{"compound": "calcium nitride fluoride (11-20) surface", "space_group": "No. 166", "system": "d_slab = 5.3 Å", "method": "DFT-PBE", "mean nearest-neighbour distance [Å]": 2.316, "separation of the film's two opposite outermost atomic planes [Å]": 3.350, "smallest interatomic separation [Å]": 2.241}
{"compound": "NaLiNb2O6", "space_group": "No. 146", "method": "MACE-MPA-0 (machine-learned potential)", "mean atomic volume [Å³/atom]": 12.0}
{"compound": "C40 VSi2", "space_group": "P6222", "experimental value": "formation enthalpy -112.4 kJ/mol, or -0.3883 eV/atom (powder, high-temperature calorimetry)", "method": "DFT (LDA)", "remark": "doubtful: it includes the strain energy of another functional's geometry", "E_f [eV/atom]": -0.57}
{"compound": "CdSn3O4", "space_group": "No. 38", "system": "2D slab, layer count 2", "method": "PBE+D3(BJ)", "remark": "doubtful", "CBM depth below vacuum [eV]": 4.32}
{"compound": "Ru2Ir5Co5", "space_group": "No. 156", "system": "Pt atom occupying a Ru lattice site (next to 6 Co and 6 Ru), doped with 25% platinum", "method": "DFT-PBEsol", "cell length a [Å]": 2.661, "lattice parameter c [Å]": 24.84, "mean dopant–neighbour distance over the 12 closest atoms [Å]": 2.646, "volumetric strain based on volume per atom [%]": 0.823}
{"compound": "LiFeAs", "space_group": "P4/nmm", "system": "(100) surface, 5.7 Å film", "method": "DFT-PBE", "degree of spin polarisation around EF [%]": -18.92, "highest spin magnetic moment among all atomic sites [Bohr magnetons]": 1.822}
{"compound": "AuCuSn2", "space_group": "No. 164", "method": "PET-OMat-S (machine-learned potential)", "shear modulus (VRH average) [GPa]": 27.18, "isotropic Young's modulus in the Voigt–Reuss–Hill (VRH) scheme [GPa]": 72.59, "C11 [GPa]": 98.04, "C12 [GPa]": 56.70, "C13 [GPa]": 54.71, "C33 [GPa]": 139.5}
{"compound": "TiSbSe2Te2", "space_group": "No. 6", "system": "2D slab, 1 monolayer", "method": "LDA+SOC", "remark": "doubtful", "work function [eV]": 5.42}
{"compound": "B20 AuBe (001) surface", "system": "d_slab = 9.3 Å", "method": "DFT (LDA)", "remark": "doubtful: it includes the strain energy of another functional's geometry", "specific surface energy [J/m^2]": 1.49}
{"compound": "orthorhombic magnesium germanium nitride (100) surface", "system": "d_slab = 8.3 Å", "method": "PBE+D3", "IP [eV]": 4.84}
{"compound": "fcc nickel", "experimental value": "saturation moment per atom 0.604 μB (fcc)", "method": "DFT-PBE", "magnetic moment per atom [μB per atom]": 0.64}
{"compound": "AlGa3P4", "space_group": "No. 215", "method": "GFN1-xTB (tight binding)", "mean atomic volume [Å³/atom]": 22.2}
{"compound": "AlTaN2O", "space_group": "No. 9", "system": "Ti atom occupying a Ta lattice site, sublattice concentration 1/6", "method": "DFT-r2SCAN", "M_tot per cell [Bohr magnetons]": 1, "highest spin magnetic moment among all atomic sites [Bohr magnetons]": 0.553}
{"compound": "CoNiSi2", "space_group": "Pmc21", "system": "(010) surface, 11.5 Å film", "method": "DFT-r2SCAN", "density of states within about 0.2 eV of the Fermi energy [states/eV per atom]": 0.405}
{"compound": "SnSi7", "space_group": "No. 215", "method": "HSE06@PBE", "calculated widest DOS gap near the Fermi level EF [eV]": 0.720, "calculated energy gap between occupied and unoccupied states [eV]": 0.720}
{"compound": "silver copper sulfide (010) surface", "space_group": "No. 63", "system": "d_slab = 6.7 Å", "method": "DFT-HSE06", "IP [eV]": 5.65}